| formula | symmetry | case | method | volume [Å³/atom] | measured |
|---|---|---|---|---|---|
| Ti-Pd compound Ti3Pd5 | P4/mmm | pressure: 10 GPa | r2SCAN+SOC | 14.6 | - |
| Ge2Sn2SeTe3 | C2/m | - | DFT (PBEsol) | 27.3 | - |
| B5AlN4P2 | R3 | - | MACE-MPA-0 (machine-learned potential) | 9.4 | - |
| Ag2Ca2STeF2 | P4mm | - | rev-vdW-DF2 | 18.7 | - |
| lanthanum ruthenium chromium silicide LaRuCrSi2 | I-4m2 | - | DFT (PBEsol) | 17.3 | - |
| Ti4AlN3 | P63/mmc | +3% biaxial strain in the (10-10) plane | DFT (r2SCAN) | 11.8 | unstrained Ti4AlN3 (P63/mmc): volume 11.33 Å³/atom (diffraction) |
| titanium manganese arsenide TiMnAs | P-62m | FM configuration | DFT-LDA | 13.1 | - |
| BAl3P2As2 | Cmm2 | - | DFT (r2SCAN) | 19.2 | - |
| calcium magnesium germanide CaMgGe | P-62m | ε_[0001] = +0.8%, uniaxial | DFT (PBEsol) | 22.7 | - |
| Mo-Pt-Cu compound MoPt3Cu2 | P4/mmm | +1% (001) biaxial strain | PET-OMAD-S (machine-learned potential) | 13.9 | - |
| potassium niobium sulfide KNbS2 | P-6m2 | - | PET-OMat-S (machine-learned potential) | 20.6 | KNbS2 (P63/mmc): volume 19.65 Å³/atom (diffraction) |
| ordered Mg1.5Cd0.5Hf2Co3 | Pm | - | PET-OMat-S (machine-learned potential) | 16.4 | - |
| TiCr2Te2Se2 | Cm | - | PET-OMat-S (machine-learned potential) | 22.4 | - |
| CdRhCo2C | P4/mmm | - | SevenNet-0 (machine-learned potential) | 12.1 | - |
| Si2H2Cl4 | P2_1/c | pressure: 1 GPa | HSE06+D3 | 22.1 | - |
| rhodium tin telluride RhSnTe | P2_1/c | - | DFT (PBEsol) | 22.0 | - |